| crystal | space group | system | functional | remark | result | lab value |
|---|---|---|---|---|---|---|
| rock-salt SnAs | - | 1 GPa | r2SCAN | - | cell volume per atom 23.4 A^3/atom | - |
| CuIn₂GeO₆ | P6̄m2 | - | rSCAN | doubtful: it includes the strain energy of another functional's geometry | ΔEf -1.48 eV/atom | - |
| ThCu₂Si₂ | P4/nmm | - | PET-MAD-S 1.6 (machine-learned potential) | - | ΔEf -0.54 eV/atom | - |
| Mo | Im-3m | - | PBEsol | - | D(EF) 0.591 states/eV per atom; average electron speed at the Fermi level 8.194 10⁵ m/s; modulus of rigidity (Hill average) 128.8 GPa; Hill-averaged Young's modulus 335.2 GPa; elastic constant C11 497.8 GPa; elastic constant C12 171.6 GPa | shear modulus = 125 GPa (bcc, polycrystal), Young's modulus = 324 GPa (wire), C11 = 450.02 GPa (bcc), C12 = 163 GPa (body-centered cubic, quoted earlier experiment) |
| pyrochlore Lu₂Sn₂O₇ | - | - | PBEsol | - | cell volume per atom 12.2 A^3/atom | - |
| V2S5 | Pmmn | at 1.5 GPa | PBE | - | cell volume per atom 24.5 A^3/atom | - |
| Lu2Ni3Si5 | Ibam | - | revPBE | - | ΔEf -0.71 eV/atom | - |
| stage-2 lithiated graphite (LiC₁₂) | - | uniaxially strained by -1.2% along [11̄00] | vdW-DF-C09 | - | density of states N(E) averaged over approximately EF ± 0.4 eV 0.126 states/eV per atom | - |
| ordered InAs₀.₂₅Sb₀.₇₅ | P4̄m2 | 2 GPa | PBE | - | cell volume per atom 33.2 A^3/atom | - |
| WNbS₄ | P6̄m2 | - | PBE+D3(BJ) | - | crystal density 6.231 g/cc; ⟨dNN⟩ 2.435 Å; a-axis length 3.223 Å; length of lattice vector c 11.99 Å; average Nb-site bond length (6 nearest neighbors) 2.449 Å | - |
| cubic perovskite SrCoO₃ | Pm3̄m | under biaxial strain of -0.5% in the (001) plane | PBEsol | - | crystal density 6.004 g/cc; ⟨dNN⟩ 2.041 Å; min. Sr–1NN distance 2.660 Å; d_max from Sr to its first coordination shell 2.674 Å; lattice strain perpendicular to the (001) planes 0.540 % | unstrained SrCoO3 (perovskite, Pm-3m): density = 5.605 g/cm³ (from unit-cell volume) |
| Pd₃Au₃Sn₂ | Pmm2 | - | r²SCAN+rVV10 | - | density of states N(E) averaged over approximately EF ± 0.2 eV 0.366 states/eV per atom | - |
| Hf2CN | R-3m | -3% biaxial strain in the (0001) plane | PBEsol | - | lattice strain perpendicular to the (0001) planes 1.928 % | - |
| CdSnO₃ | C2/m | - | PBE | - | electron effective mass 0.17 m₀ | - |
| Ag2GaAlO4 | P-6m2 | -1.6% biaxial strain in the (10-10) plane | PBE | - | cell volume per atom 11.7 A^3/atom | - |
| Hg₆S₅Se | P3m1 | - | PBEsol | - | cell volume per atom 26.1 A^3/atom | - |
| ScIn₂YN₄ | P3m1 | under biaxial strain of -1.5% in the (112̄0) plane | MACE-MPA-0+D3(BJ) (machine-learned potential) | - | cell volume per atom 15.5 A^3/atom | - |
| CrAs | P6₃/mmc | - | r2SCAN | - | density of states N(E) averaged over approximately EF ± 0.2 eV 0.407 states/eV per atom; average electron speed at the Fermi level 4.040 10⁵ m/s; spin polarization P close to the Fermi level 87.67 %; largest local magnetic moment (spin contribution) 3.251 μB | CrAs (MnP type): ordered moment = 1.7 μB (for Cr, double-helix order) |
| Sc₄In₂AlN₇ | R3m | uniaxially strained by -0.75% along [0001] | PET-OMat-S (machine-learned potential) | - | energy relative to the unstrained structure 0.706 meV atom⁻¹; σ_uniaxial (tensile > 0) -2.581 GPa | - |
| Be₄MoCr | P3̄m1 | - | PBE | - | largest local magnetic moment (spin contribution) 1.330 μB | - |
| Ru₂NiAl₃ | Pmmm | - | LDA | - | ΔEf -0.72 eV/atom | - |
| Mg₂Cd₃Co₃O₈ | Pm | - | PBEsol | not the ground state | net magnetic moment μ 0.57 μ_B/atom | - |
| B27 TiSi | - | uniaxially strained by -1% along [010] | LDA | - | cell volume per atom 14.1 A^3/atom | - |
| In₂GaAlO₆ | R3 | - | HSE06@PBE | - | calculated direct band gap 3.958 eV | - |